[DFT-PBEsol] ordered Zr0.5Ti0.5Si0.5Ge0.5 (Pmm2), -3% uniaxial strain parallel to [100]: longest Ge bond length in the first coordination shell = 3.077 Å, strain averaged over the two transverse directions = 1.170 %
[DFT-PBE] Ruddlesden-Popper Mo2Sr3O7 (I4/mmm), under biaxial strain of -1% in the (001) plane: computed band gap = 0.0 eV
[r2SCAN+D3(BJ)] Sb2SeTe2 (R3m), +1% uniaxial strain along [11-20]: atomic volume = 31 Å³ per atom; vs measured: unstrained Sb2SeTe2 (R-3m): volume 30.32 Å³/atom (302 K, diffraction)
[DFT (LDA)] SrPbHfTiO6 (Pmm2), -3.6% uniaxial strain along [100]: computed lowest direct bandgap = 2.689 eV
[DFT-r2SCAN] W2MoTaCN3 (P3m1): computed band gap = 0.0 eV
[vdW-DF-cx] ZrBr (R-3m) (remark: doubtful): near-Fermi-level density of states (DOS, window half-width ≈ 0.2 eV) = 0.194 states/eV per atom
[RPBE] zinc-blende cadmium sulfide (F-43m), +0.75% uniaxial strain parallel to [111]: strain energy = 0.303 meV atom⁻¹, uniaxial stress (tension positive) = 0.489 GPa
[WC] zirconium nitride (P63/mmc), under biaxial strain of +1.6% in the (0001) plane (remark: doubtful): average v_F = 4.637 10⁵ m/s
[DFT-PBEsol] potassium tantalate (Pm-3m), uniaxial strain ∥ [111]: -4.5%, transverse dimensions constant (remark: doubtful: the result may have an error that comes from the set-up or the analysis): electron band mass = 0.38 m_0; vs measured: unstrained KTaO3 (perovskite, Pm-3m): electron mass 0.8 m_e (density-of-states, Seebeck coefficient)
[DFT-r2SCAN] HfSnSi2O8 (Imm2), under biaxial strain of +0.8% in the (001) plane: atomic volume = 10 Å³ per atom
[DFT-HSE06] ordered Hf0.25Ti0.25Zr0.5O2 (I-42m), under biaxial strain of +1.5% in the (110) plane: computed band gap = 5.0 eV
[DFT-PBE] Sc4GaAl2N7 (R3m): density = 4.577 g/cm3, mean nearest-neighbor separation = 2.164 Å, length of lattice vector a = 3.102 Å, lattice parameter c = 52.45 Å, mean distance d_avg of the 6 nearest atoms from the Ga site = 2.158 Å
[HSE06@PBE] InAlN2 (P3m1): computed band gap = 2.1 eV; vs measured: Al0.5In0.5N (alloy, wurtzite, P63mc): optical gap 2.56 eV (film, sputtered on sapphire, degenerate n-type 10^20-10^21 cm-3, Burstein-Moss shifted)
[r2SCANh] wolframite-type scandium tantalate: computed band gap = 5.5 eV
[vdW-DF-cx] Zn2CuNi (Pmmm), under biaxial strain of +1.2% in the (010) plane: near-Fermi-level density of states (DOS, window half-width ≈ 0.2 eV) = 0.387 states/eV per atom, average v_F = 6.863 10⁵ m/s, strain energy = -0.080 meV atom⁻¹, ⟨σ_∥⟩ (tension positive) = -0.084 GPa
[PBE0] Zr3Mg2O8 (P63mc): computed band gap = 6.4 eV
[DFT-r2SCAN] hcp molybdenum: near-Fermi-level density of states (DOS, window half-width ≈ 0.2 eV) = 1.167 states/eV per atom, average v_F = 5.408 10⁵ m/s, total energy with respect to the body-centered cubic phase = 500.5 meV atom⁻¹
[MACE-MPA-0 (machine-learned potential)] Sr4As2O (I4/mmm): single-crystal elastic constant C44 = 22.93 GPa, Poisson's ratio from the Hill-averaged bulk and shear moduli = 0.251, longitudinal acoustic velocity (polycrystalline average) = 4.442 km/s, polycrystalline transverse sound velocity = 2.560 km/s, θ_D from elastic constants = 279.1 K
[rSCAN] WIrO5 (Amm2): near-Fermi-level density of states (DOS, window half-width ≈ 0.2 eV) = 0.237 states/eV per atom
[rev-vdW-DF2] laurionite (HPbOCl), +6.75% shear deformation between [001] and [010]: mean nearest-neighbor separation = 1.715 Å, distance from chlorine to the closest atom in its first coordination shell = 2.475 Å, longest Cl bond length in the first coordination shell = 2.807 Å
[vdW-DF] ordered Sn0.2Si0.3Ge0.5 (I-4m2), biaxially strained by +2.4% in the (001) plane, cell otherwise fixed: computed band gap = 0.0 eV
[DFT-PBE] Sn2Cu3Ag3 (Pm), under biaxial strain of -2% in the (100) plane: near-Fermi-level density of states (DOS, window half-width ≈ 0.2 eV) = 0.288 states/eV per atom, strain energy = 4.349 meV atom⁻¹, ⟨σ_∥⟩ (tension positive) = -2.203 GPa
[PET-OMat-S (machine-learned potential)] TiAl4C4 (P-3m1), +2% uniaxial strain parallel to [1-100]: strain energy = 3.910 meV atom⁻¹, uniaxial stress (tension positive) = 5.496 GPa
[PET-OMAD-S (machine-learned potential)] ordered Hf0.5Zr0.5 (P-6m2): atomic volume = 22 Å³ per atom